Calculated properties

PET-MAD-S 1.6 (machine-learned potential) gives Nb₇Mo (Pm-3, cubic) an average volume per atom of 18.0 Å³ per atom.
r2SCAN predicts that Pd₄GeSi (Pmmn, orthorhombic) (at a pressure of 4 GPa) has an average volume per atom of 14.2 Å³ per atom.
r2SCAN gives Ag3CuAl8 (C222) (-0.8% biaxial strain in the (001) plane) an average volume per atom of 16.5 Å³ per atom.
PBE gives Sc3InAlN5 (Imm2) (-1.5% biaxial strain in the (001) plane) an average volume per atom of 11.0 Å³ per atom.
SevenNet-0 (machine-learned potential) gives skutterudite BaFe₄Sb₁₂ an average volume per atom of 23.3 Å³ per atom.
WC gives NaMgAs (P4/nmm, tetragonal) an average volume per atom of 23.1 Å³ per atom. When it is measured, the volume is 23.18 Å³/atom (diffraction).
PBEsol predicts that Zr₃Sn₃N₈ (R-3m, rhombohedral) has an average volume per atom of 13.4 Å³ per atom.
MACE-MPA-0 (machine-learned potential) gives PbSn₄S₅ (I4/mmm, tetragonal) an average volume per atom of 25.5 Å³ per atom.